First-principles data

Sc3Hf2ZrIr6 (Cmmm) by GGA-PBEsol => E_f -0.95 eV/atom
CdAl2O4 (P-42m) by WC => E_f -2.34 eV/atom; vs measured: CdAl2O4 (Fd-3m): formation enthalpy -1917 kJ/mol (298 K, Kubaschewski's thermochemical tables)
BaCu2FeS4 (I-42m) by r²SCAN => E_f -0.87 eV/atom
pyrite-type SiO2 by r²SCAN => E_f -2.52 eV/atom; vs measured: SiO2 (phase not stated): formation enthalpy -217.7 kcal/mol (298 K, crystalline)